{"formula": "cadmium telluride", "sg": "P4_2/mnm", "xc": "SevenNet-0 (machine-learned potential)", "volume [Å³/atom]": 38.0, "experiment": "CdTe (F-43m): volume = 34.01 Å³/atom (diffraction)"}
{"formula": "In2Ga2AlN5", "sg": "R3m", "xc": "DFT-r2SCAN", "hole mass (harmonic mean over directions) [m_e]": 0.384}
{"formula": "Zr3TeSe2", "sg": "R32", "xc": "DFT-r2SCAN", "density [g/cm³]": 7.175, "mean distance to the nearest neighbour [Å]": 2.789, "lattice constant a [Å]": 6.346, "lattice constant c [Å]": 11.13, "mean distance from Te to its 6 nearest neighbours [Å]": 2.845, "mean distance from Se to its 6 nearest neighbours [Å]": 2.800}
{"formula": "NiSiO3", "sg": "R3c", "xc": "PET-OMat-S (machine-learned potential)", "bulk modulus [GPa]": 222}